At the SevenNet-0 (machine-learned potential) level, monoclinic CdZnMgO3 (space group Cm) shows a mean atomic volume of 13.7 Å^3/atom.
According to PBE, the (110) C1b PtMnSb surface (4.4 Å film) has a surface energy of 0.98 J/m^2.
According to HSE06@PBE, rhombohedral ordered Mg0.5Cd0.5Se (space group R-3m) has a calculated minimum direct band gap of 1.622 eV.
When Si3N4 (amorphous) is measured, the electron affinity is 2.1 eV. According to PBE+D3, the (0001) surface of β-Si3N4 (space group P63/m) (4.4 Å film) has a conduction band minimum below the vacuum level of 4.64 eV.
According to PBE, Te substituting for Se (Te_Se) in cubic PdSe2 (space group Pa-3) (1 in 16) has a unit-cell edge length a of 6.297 Å, a ⟨d⟩ from the doped site to its 4 NNs of 2.668 Å and a lattice volume change on a per-atom basis of 1.415 %.
At the PW91 level, the (110) tetragonal SnSb surface (space group P4/mmm) (8.7 Å film) shows a surface energy of 0.41 J/m^2.
At the PBE level, the (10-10) surface of wurtzite AlP (space group P63mc) (16.7 Å film) shows a valence band maximum below the vacuum level of 5.69 eV.
At the PBE level, the (100) orthorhombic MgHg2STe2 surface (space group Imm2) (8.9 Å film) (remark: doubtful: it includes the strain energy of another functional's geometry) shows a surface energy of 0.19 J/m^2.
At the PBE level, trigonal AlInNSb (space group P3m1) (remark: doubtful) shows a Fermi velocity averaged over the Fermi surface of 3.994 10⁵ m/s.
According to RPBE, the neutral Se vacancy (V_Se) in a sheet of HfSeTe (36-atom cell) has a calculated E_gap (HOMO-LUMO) of 0.000 eV.
According to HSE03, neutral In on the Sc site (In_Sc) (site 1 of 4) in monoclinic InSc4YN6 (space group C2) (36-atom cell) has a calculated widest band gap in the vicinity of the Fermi level of 1.852 eV and a calculated E_gap (HOMO-LUMO) of 1.852 eV.
According to PBE+D3(BJ), a freestanding sheet of monoclinic Bi3SbSe3Te3 (space group Cm) (1 layer) (remark: doubtful) has a valence band maximum below the vacuum level of 5.42 eV.
According to PBEsol, the (11-20) rhombohedral ZnSiAsSb surface (space group R3m) (8.2 Å film) has a conduction band minimum below the vacuum level of 4.59 eV.
In experiments on undoped SnCdO3 (ilmenite, R-3), the band gap is 3.07 eV. At the PBE+D3 level, the neutral Sn vacancy (V_Sn) in ilmenite-type SnCdO3 (30-atom cell) shows a calculated widest band gap in the vicinity of the Fermi level of 0.321 eV and a calculated E_gap (HOMO-LUMO) of 0.070 eV.
According to PBEsol, HfZr2N3 (space group P-3m1) has a formation energy from the elements of -1.95 eV/atom.
At the rVV10+U level, tetragonal MoCrBiAgO8 (space group I-4) shows a CBM effective mass of 1.96 m_0.
According to LDA, orthorhombic PbSnBa4O8 (space group Cmmm) has a CBM effective mass of 0.43 m_0.
At the optB88-vdW level, a neutral Sn-on-Se antisite (site 3 of 3) in SnPtSSe3 (space group P3m1) (24-atom cell) shows a N(E) within ~0.4 eV of EF of 0.336 states/eV per atom.
According to PBE+D3(BJ), Cr substituting for Mo (Cr_Mo) in hexagonal ordered W0.5Mo0.5Se2 (space group P-6m2) (1 in 4) (remark: doubtful) has a unit-cell edge length a of 3.267 Å, a unit-cell parameter c of 12.72 Å, a ⟨d⟩ from the doped site to its 6 NNs of 2.451 Å and a lattice volume change on a per-atom basis of -0.859 %.
According to LDA, the (11-20) trigonal ordered In0.5Al0.5Sb surface (space group P3m1) (8.9 Å film) (remark: doubtful: it includes the strain energy of another functional's geometry) has a surface energy of 0.52 J/m^2.
According to PBEsol, the (110) beta-ThCl4 surface (11.9 Å film) has a calculated electronic band gap of 3.70 eV.
At the HSEsol level, monoclinic ordered W0.75Mo0.25S1.25Te0.75 (space group Pm) shows a calculated electronic band gap of 1.24 eV.
At the HSE06@PBE level, the (100) surface of matlockite (PbFCl) (space group P4/nmm) (4.1 Å film) shows a valence band maximum below the vacuum level of 7.80 eV.
According to LDA, tetragonal Ta2WVGe2Si6 (space group I4mm) has a N(E) within ~0.4 eV of EF of 0.295 states/eV per atom.
According to PW91, the (001) monoclinic NbYO4 surface (space group P2/c) (10.5 Å film) has a conduction band minimum below the vacuum level of 3.64 eV.
According to PBE, the (110) cubic AlCuCo surface (space group F-43m) (5.9 Å film) (remark: doubtful) has a N(E) within ~0.2 eV of EF of 0.818 states/eV per atom, a spin polarisation near the Fermi level of -32.38 % and a maximum spin magnetic moment on a single atom of 1.440 μB.
When InTe (I4/mcm) is measured, the band gap is 0.22 eV (polycrystal, optical absorption). According to HSE06@PBE, rhombohedral InTe (space group R3m) has a calculated electronic band gap of 0.67 eV.
At the LDA level, the (010) orthorhombic MoNb surface (space group Cmmm) (9.1 Å film) shows a N(E) within ~0.2 eV of EF of 0.987 states/eV per atom.
Experiment gives SnS (Pnma) an ionisation energy of 4.71 eV (single crystal, 300 K, XPS). According to PBEsol, the (010) orthorhombic SnS surface (space group Pnma) (8.0 Å film) has a valence band maximum below the vacuum level of 5.13 eV.
At the PBEsol level, Mg3Zn2CdTe6 (space group P31m) shows an isotropic aggregate VP of 3.558 km/s, a polycrystalline shear wave velocity of 1.743 km/s and a Debye temperature ΘD from the average sound velocity of 184.4 K.
According to r²SCAN, HfSnO4 (space group P21212) (remark: doubtful) has a hole effective mass (harmonic mean over directions) of 2.379 m_0.
According to PET-OMAD-S (machine-learned potential), tetragonal ordered PbZr0.5Ti0.5O3 (space group I4mm) has a mean atomic volume of 13.3 Å^3/atom.